Q: What does CHGNet 0.3.0 (machine-learned potential) give for orthorhombic NbMoTaVO8 (No. 35)?
A: The V/N is 12.1 Å^3/atom.

In the lab, K2Te (Fm-3m) shows a volume of 45.15 Å³/atom (diffraction).
Q: What does PET-MAD-S 1.6+D3(BJ) (machine-learned potential) give for K2Te (Fm-3m)?
A: The V/N is 43.9 Å^3/atom.

Experiment gives MoPbO4 (I41/a) a volume of 14.88 Å³/atom (diffraction).
Task: estimate the r2SCAN+rVV10 result for wulfenite (MoPbO4).
Answer: V/N 14.7 Å^3/atom

Q: What does PBEsol give for tetragonal B2SbAs (No. 115)?
A: The V/N is 16.0 Å^3/atom.

Measurements on GeBi2Te4 (R-3m) find a volume of 29.61 Å³/atom (diffraction).
Q: What does LDA give for rhombohedral GeBi2Te4 (No. 166)?
A: The V/N is 31.0 Å^3/atom.

Q: What does SevenNet-l3i5 (machine-learned potential) give for monoclinic Cu2Co3 (No. 12)?
A: The V/N is 11.0 Å^3/atom.

Q: What does SevenNet-l3i5 (machine-learned potential) give for Hf3VO8 (C2/m)?
A: The V/N is 12.1 Å^3/atom.

Q: What does MACE-MPA-0 (machine-learned potential) give for Al3InN4 (Pm-3m)?
A: The V/N is 9.9 Å^3/atom.

Q: What does PET-OMAD-S (machine-learned potential) give for monoclinic TaTiSi4 (No. 12)?
A: The V/N is 14.2 Å^3/atom.

In experiments on GaS (P63/mmc), the volume is 21.57 Å³/atom (diffraction).
Q: What does SevenNet-l3i5+D3(BJ) (machine-learned potential) give for beta-GaS?
A: The V/N is 21.5 Å^3/atom.

Experimentally, CrP (Pnma) has a volume of 12.47 Å³/atom (diffraction).
Task: estimate the LDA result for hexagonal CrP (No. 194).
Answer: V/N 11.6 Å^3/atom

Task: estimate the PBEsol result for cubic Si3C5 (No. 215).
Answer: V/N 9.2 Å^3/atom

Task: estimate the PBE+D3(BJ) result for trigonal VSe2 (No. 164) (remark: not the ground state).
Answer: V/N 18.8 Å^3/atom

Task: estimate the PBEsol result for orthorhombic Zn2CdMgO4 (No. 38).
Answer: V/N 13.4 Å^3/atom

Task: estimate the LDA result for YScAl2N4 (I-4m2).
Answer: V/N 10.6 Å^3/atom

Q: What does PBEsol give for tetragonal TiHfO4 (No. 113)?
A: The V/N is 11.3 Å^3/atom.

Task: estimate the PBE+D3(BJ) result for monoclinic SeS2 (No. 5).
Answer: V/N 23.7 Å^3/atom

Q: What does PET-OMAD-S (machine-learned potential) give for tetragonal CdMgO2 (No. 123)?
A: The V/N is 11.6 Å^3/atom.

Task: estimate the PET-OMAD-S (machine-learned potential) result for cubic InB3N4 (No. 215).
Answer: V/N 8.0 Å^3/atom

Q: What does optB88-vdW give for hexagonal W2Ti3Si3 (No. 193)?
A: The V/N is 15.3 Å^3/atom.

Task: estimate the PBEsol result for Hf3TiC4 (P4/mmm).
Answer: V/N 11.7 Å^3/atom

Task: estimate the rev-vdW-DF2 result for monoclinic HfZrBrCl5 (No. 8).
Answer: V/N 26.6 Å^3/atom

Task: estimate the MACE-MPA-0 (machine-learned potential) result for hexagonal V2STe2 (No. 187).
Answer: V/N 24.1 Å^3/atom

Task: estimate the PBEsol result for orthorhombic Sn4Au2Ag2La3 (No. 44).
Answer: V/N 24.3 Å^3/atom